formula	symmetry	system	method	remark	result	experiment
B1 Br2 Mg1 O3 Rb1 Zn1	R3, No. 146	-	LDA+U	-	me* 0.41 mₑ	-
Ag2 Hg1 S1 Se3 Si1	Cm, No. 8	-	r2SCAN meta-GGA	-	volume 24.8 Å^3/atom	-
In1 O1 Sc2	R-3m, No. 166	-	DFT-LDA	-	near-Fermi-level density of states (DOS, window half-width ≈ 0.2 eV) 0.312 states/eV per atom; ⟨vF⟩ 5.140 10⁵ m/s	-
Al1 In5 P6	Pmm2, No. 25	-	r2SCAN0	-	computed lowest direct bandgap 2.558 eV	-
ZrSb2	I4/mcm	-	LAK	-	volume 25.6 Å^3/atom	ZrSb2 (Pnnm): volume = 24.13 Å³/atom (diffraction)
WVGe2Si2	Cm	-	optB88-vdW	doubtful: it includes the strain energy of another functional's geometry	formation energy from the elements -0.07 eV per atom	-
B1 Na2 O4 Sc1	I-4, No. 82	-	GGA-PBEsol	-	hole effective mass mh* harmonically averaged over directions 4.752 mₑ; modulus of rigidity (Hill average) 33.97 GPa; Young's modulus (Voigt–Reuss–Hill average) 89.51 GPa; elastic stiffness constant C11 155.9 GPa; elastic stiffness constant C12 44.99 GPa	-
Al3PSb2	Pmm2	-	r2SCAN meta-GGA	-	density 3.758 g/cm^3; average nearest-neighbor distance 2.511 Å; cell parameter a 4.198 Å; b 12.62 Å; unit cell dimension c 5.926 Å; average distance from the Al site to its 4 nearest neighbors 2.576 Å	-
Ga1 Mn1 V1	I4mm, No. 107	-1.5% uniaxial strain along [001]	DFT-LDA	-	near-Fermi-level density of states (DOS, window half-width ≈ 0.2 eV) 1.032 states/eV per atom; ⟨vF⟩ 2.128 10⁵ m/s; strain energy per atom 1.980 meV/atom; tension-positive uniaxial stress -3.262 GPa	-
Cd1 Mg2 Se4 Zn1	R3m, No. 160	-	PBEsol+D3(BJ)	-	hole effective mass mh* harmonically averaged over directions 0.375 mₑ	-
ordered Cs0.5Rb0.5Br	R-3m, No. 166	at 3 GPa	GLLB-SC	-	computed VBM–CBM gap 8.67 eV	-
Ag2 Ba2 Br2 Se1 Te1	P4mm, No. 99	-	r2SCAN meta-GGA	-	formation energy from the elements -1.54 eV per atom	-
Ta3W2Ti	P4/mmm	-	GGA-PBEsol	-	ρλ perpendicular to the c-axis 5.114 10⁻¹⁶ Ω m²; ρ0 × λ (∥ c) 15.13 10⁻¹⁶ Ω m²; Hill-averaged Poisson ratio 0.355; aggregate compressional wave velocity VP 4.374 km/s; S-wave velocity of the polycrystalline material 2.076 km/s; θD from the mean sound velocity 272.0 K	-
Ge1 In2 Te1	I-42d, No. 122	+0.8% biaxial strain in the (001) plane	HISS	-	computed lowest direct bandgap 0.766 eV; strain energy per atom 0.880 meV/atom; mean biaxial stress (tension positive) 0.541 GPa	-
Al2 As3 P1 Sr3	C2, No. 5	-2.4% uniaxial strain along [100]	PET-OMat-S (machine-learned potential)	-	volume 26.6 Å^3/atom	-
Bi1 In1 S2	P2/c, No. 13	-	r2SCAN meta-GGA	-	near-Fermi-level density of states (DOS, window half-width ≈ 0.2 eV) 0.128 states/eV per atom	-
Al1 Ga1 Ge2 Ta8	P422, No. 89	+1.2% biaxial strain in the (001) plane	r2SCAN meta-GGA	-	volume 17.0 Å^3/atom	-
Ag2CuGeS4	I-4	-	PET-OMat-S (machine-learned potential)	-	modulus of rigidity (Hill average) 16.71 GPa; Young's modulus (Voigt–Reuss–Hill average) 46.01 GPa; elastic stiffness constant C11 77.38 GPa; elastic stiffness constant C12 60.71 GPa; elastic stiffness constant C13 53.82 GPa; elastic stiffness constant C33 72.52 GPa	-
As1 Nb1 Sb1 Ta1	Pc, No. 7	-	r2SCAN meta-GGA	-	formation energy from the elements -0.34 eV per atom	-
Ag2 B1 O4 Sc1	I-4, No. 82	-	RPA@r2SCAN	-	formation energy from the elements -1.95 eV per atom	-
Al3 Ga1 N2 P2	P3m1, No. 156	-	WC	-	volume 15.4 Å^3/atom	-
Ag1 Ni1 Sn8	C222, No. 21	-	GGA-PBEsol	-	compression modulus 62 GPa	-
Au1 Na1 Pb1 Te2	P2/c, No. 13	-	r2SCAN meta-GGA	-	formation energy from the elements -0.56 eV per atom	-
CuPS3	P42/mnm	-	HSE06 hybrid DFT	-	computed lowest direct bandgap 2.515 eV	band gap = 2.2 eV (298 K, UV-vis diffuse reflectance)
NiW3B4	Cm	-	GGA-PBEsol	-	volume 9.9 Å^3/atom	-
Ir1 Li3 O4	Cmmm, No. 65	-	HSE06 hybrid DFT	not the ground state	largest on-site spin moment 0.943 Bohr magnetons	-
Ag1 Cu1 Ge1 Hg1 Se4	I-4, No. 82	+1% biaxial strain in the (100) plane, other dimensions held	GGA-PBEsol	without LO-TO splitting	highest phonon wavenumber at q = 0 (without LO–TO splitting) 249 cm⁻¹	-
Sc1 Zn2	P-62m, No. 189	-	r2SCAN+D3(BJ)-ATM	-	volume 16.7 Å^3/atom	-
Ag1 K3 O2 Rb2 Te1	Pmm2, No. 25	+2% biaxial strain in the (100) plane	r2SCAN meta-GGA	without LO-TO splitting	highest phonon wavenumber at q = 0 (without LO–TO splitting) 515 cm⁻¹	-
Ni5 Sb1 Te2	I4/mmm, No. 139	at 4 GPa	r2SCAN+rVV10	-	ΔV/V0 -6.096 %	-
Al2 As1 In2 P1 Sb2	Cm, No. 8	-1.5% uniaxial strain along [100], other dimensions held	r2SCAN meta-GGA	-	strain energy per atom 2.312 meV/atom; tension-positive uniaxial stress -1.780 GPa	-
Cd1 Te3 Zn2	Cc, No. 9	-	r2SCAN meta-GGA	-	formation energy from the elements -0.56 eV per atom	-